- PdZnPb2O6 (R3): SevenNet-0 (machine-learned potential) V/N 13.1 Å3/atom
- rhombohedral BiFeO3 (R3c), -0.75% biaxial strain in the (0001) plane: PBE V/N 12.7 Å3/atom [measured: unstrained BiFeO3 (R3c): volume = 12.46 Å³/atom (298 K, diffraction)]
- orthorhombic Y₂In₃GaN₆ (Pmm2, #25), P = 4 GPa: PBEsol V/N 12.5 Å3/atom
- NaCl-type AgCl, biaxially strained by +1.5% in the (110) plane: GFN1-xTB (tight binding) V/N 21.9 Å3/atom [measured: unstrained AgCl (Fm-3m): volume = 21.33 Å³/atom (diffraction)]
- Ru2PtNiGe4 (Pm): MACE-MPA-0+D3(BJ) (machine-learned potential) V/N 14.7 Å3/atom
- hexagonal ordered W₀.₅Mo₀.₅S₂ (P-6m2, #187), +3.6% strain applied along the [0001] axis: PBE+D3(BJ) V/N 17.9 Å3/atom
- rhombohedral CuCo (R-3m, #166): MACE-MPA-0 (machine-learned potential) V/N 11.4 Å3/atom
- beta-GaS, +0.75% strain applied along the [1-100] axis: PET-OMAD-S+D3(BJ) (machine-learned potential) V/N 20.3 Å3/atom [measured: unstrained GaS (P63/mmc): volume = 21.57 Å³/atom (diffraction)]
- orthorhombic NbRu (Cmmm, #65): PBE+SOC V/N 16.1 Å3/atom [measured: NbRu (P4/mmm): volume = 15.88 Å³/atom (diffraction)]
- cubic Na₂TaNbO₆ (Fm-3m, #225): SevenNet-l3i5 (machine-learned potential) V/N 12.8 Å3/atom
- Ruddlesden-Popper Sr2TiO4 (I4/mmm), at 6 GPa: r2SCAN V/N 13.1 Å3/atom [measured: Sr2TiO4 (I4/mmm) at ambient pressure: volume = 13.58 Å³/atom (diffraction)]
- fcc Fe (Fm-3m, #225): PET-OMat-S (machine-learned potential) V/N 10.3 Å3/atom [measured: volume = 11.89 Å³/atom (diffraction)]
- HfZr (P-6m2), -4.5% biaxial strain in the (0001) plane: r2SCAN V/N 21.6 Å3/atom
- WMoO6 (P4cc), +0.75% uniaxial strain along [001]: PBEsol V/N 13.5 Å3/atom
- Ge2Sb2S5 (Cm), +1% biaxial strain in the (001) plane: r2SCAN V/N 24.4 Å3/atom
- orthorhombic TiCoSi₄ (Amm2, #38): LDA V/N 12.5 Å3/atom
- tetragonal CaMgNH (I4₁md, #109): PBE V/N 13.6 Å3/atom
- orthorhombic Nb₃Mo₃Al₂ (Pmm2, #25): r2SCAN V/N 16.2 Å3/atom
- Nd2CuO4-type La₂PdO₄: SCAN V/N 14.7 Å3/atom [measured: volume = 14.82 Å³/atom (diffraction)]
- cubic BaSnN₃ (Pm-3m, #221), P = 6 GPa: r2SCAN V/N 14.8 Å3/atom
- monoclinic CoPd (Pm, #6): PBEsol V/N 12.7 Å3/atom
- trigonal SnCd₃Zn₂O₆ (P3m1, #156): PBE V/N 15.9 Å3/atom
- orthorhombic Si₂GeO₆ (C222, #21): rigid-ion Morse (force field) V/N 14.9 Å3/atom
- TaTi2Al6 (C222): r2SCAN V/N 16.6 Å3/atom
- orthorhombic ordered Ta₀.₁₂₅Nb₀.₈₇₅N (Pmm2, #25), +4.5% strain applied along the [010] axis: PBEsol V/N 10.7 Å3/atom
- L12 ScGa₃ (Pm-3m, #221): LDA V/N 16.1 Å3/atom [measured: volume = 17.17 Å³/atom (diffraction)]
- MgCu2-type CaAl₂, biaxially strained by +3% in the (001) plane: LDA V/N 21.0 Å3/atom [measured: unstrained CaAl2 (Fd-3m): volume = 21.49 Å³/atom (diffraction)]
- rhombohedral ordered PbS₀.₇₅Se₀.₂₅ (R-3m, #166), biaxially strained by -4.5% in the (0001) plane: PBEsol V/N 25.2 Å3/atom
- AgZn (R-3m): PBEsol V/N 15.4 Å3/atom [measured: AgZn (Pm-3m): volume = 15.72 Å³/atom (diffraction)]
- Zr2RuPtNi2Si4 (C222): PBE V/N 14.9 Å3/atom
- rock-salt GeTe: r2SCAN V/N 26.7 Å3/atom [measured: volume = 27.16 Å³/atom (diffraction)]
- HfTiZr2O8 (P-1), +1.5% biaxial strain in the (001) plane: PBEsol V/N 12.2 Å3/atom